First-principles data

Q: What does WC give for K2TaNbSe6 in P4/mmm?
A: The volume is 26.1 Å³/atom.

Task: estimate the SevenNet-0 (machine-learned potential) result for ZnSn4O5 in R-3m, No. 166.
Answer: volume 15.1 Å³/atom

Task: estimate the PET-OMAD-S (machine-learned potential) result for AlGaTi2 in Pmmm, No. 47.
Answer: volume 15.4 Å³/atom

Q: What does revPBE give for In2Cu2AgNi3 in Pmm2, No. 25?
A: The volume is 14.7 Å³/atom.

Q: What does Buckingham (force field) give for TiO2 in P42/nmc, No. 137 (at 6 GPa)?
A: The volume is 9.3 Å³/atom.
When TiO2 (P42/mnm) at ambient pressure is measured, the volume is 10.41 Å³/atom (diffraction).

Task: estimate the r²SCAN result for Zn2HgCdS4 in P3m1, No. 156 (P3m1 order with 40% unlike pairs).
Answer: volume 22.5 Å³/atom

Q: What does r²SCAN give for Pd2BaSb2 in P4/mmm, No. 123?
A: The volume is 25.9 Å³/atom.

Q: What does MACE-MPA-0 (machine-learned potential) give for In2Ga2SbBi3 in Pm, No. 6 (-2.4% biaxial strain in the (001) plane)?
A: The volume is 29.1 Å³/atom.

Q: What does PBEsol give for AlB2N3 in P3m1, No. 156?
A: The volume is 7.4 Å³/atom.

Q: What does PBEsol give for VPtS4 in P2/m (at 6 GPa)?
A: The volume is 15.9 Å³/atom.

Q: What does LDA give for Cu2TaNbO6 in R32?
A: The volume is 10.7 Å³/atom.

Q: What does LAK give for Ta2SrNaO6 in Cmmm, No. 65 (-1% biaxial strain in the (001) plane)?
A: The volume is 12.7 Å³/atom.

Task: estimate the r²SCAN+rVV10 result for GaYN2 in P3m1, No. 156.
Answer: volume 14.7 Å³/atom

Task: estimate the PBEsol result for Sn5HfN8 in I-4, No. 82.
Answer: volume 15.0 Å³/atom

Task: estimate the WC result for TiNF in F-43m, No. 216.
Answer: volume 9.7 Å³/atom

Q: What does PET-OMat-S (machine-learned potential) give for Zn5STe4 in R3m, No. 160?
A: The volume is 27.6 Å³/atom.

Task: estimate the PBEsol result for NbN in I41md.
Answer: volume 10.7 Å³/atom
In experiments on NbN (Fm-3m), the volume is 10.47 Å³/atom (diffraction).

Q: What does PET-OMAD-S (machine-learned potential) give for TeMoO6 in P4/mmm, No. 123 (at 1.5 GPa)?
A: The volume is 14.2 Å³/atom.

Q: What does PET-MAD-S 1.6 (machine-learned potential) give for GaAl3PAs3 in R3m (+1% biaxial strain in the (0001) plane)?
A: The volume is 22.6 Å³/atom.

Task: estimate the PBE result for V3Ta2CN4 in P3m1, No. 156 (-2.4% biaxial strain in the (10-10) plane).
Answer: volume 9.4 Å³/atom

Q: What does PET-OMAD-S (machine-learned potential) give for Si5C2Ge3 in I-4m2, No. 119?
A: The volume is 16.1 Å³/atom.

Task: estimate the PET-OMAD-S (machine-learned potential) result for SiC in P3m1, No. 156.
Answer: volume 10.3 Å³/atom
In experiments on SiC (R3m), the volume is 10.36 Å³/atom (diffraction).

Q: What does SevenNet-0 (machine-learned potential) give for TiHfPb2O6 in P4/mmm, No. 123 (at 4.5 GPa)?
A: The volume is 13.2 Å³/atom.

Q: What does PBEsol give for TiTa5C6 in Cmmm, No. 65 (+0.75% uniaxial strain along [100])?
A: The volume is 10.8 Å³/atom.

Task: estimate the r²SCAN+D3(BJ) result for wurtzite CuI (remark: doubtful).
Answer: volume 26.7 Å³/atom
Experiment gives it a volume of 28.51 Å³/atom (diffraction).

Task: estimate the MACE-MPA-0 (machine-learned potential) result for Ni3Ir in Pmm2, No. 25.
Answer: volume 12.0 Å³/atom

Q: What does PBE give for Sn2Rb2O3 in R-3m, No. 166?
A: The volume is 24.6 Å³/atom.
Measurements on it find a volume of 23.07 Å³/atom (diffraction).

Task: estimate the optB88-vdW result for MoWS4 in Pm, No. 6.
Answer: volume 18.7 Å³/atom

Q: What does PET-OMAD-S+D3(BJ) (machine-learned potential) give for InSc2YN4 in R-3m, No. 166 (+2% biaxial strain in the (10-10) plane)?
A: The volume is 12.3 Å³/atom.

Task: estimate the MACE-MPA-0 (machine-learned potential) result for PtTi3Si4 in Pm, No. 6.
Answer: volume 14.6 Å³/atom

Q: What does PBEsol give for fcc Cu?
A: The volume is 11.3 Å³/atom.
In experiments on it, the volume is 11.49 Å³/atom (180 K, diffraction).

Task: estimate the PBE result for TiHfCN in R3m (-1% uniaxial strain along [11-20]).
Answer: volume 11.0 Å³/atom